Ca(SCN)2·4H2O (P3221): calculated and measured properties

Volume. Calculations give 11.66 Å³/atom with r2SCAN+rVV10. In the lab it is 12.19 Å³/atom (293 K, diffraction).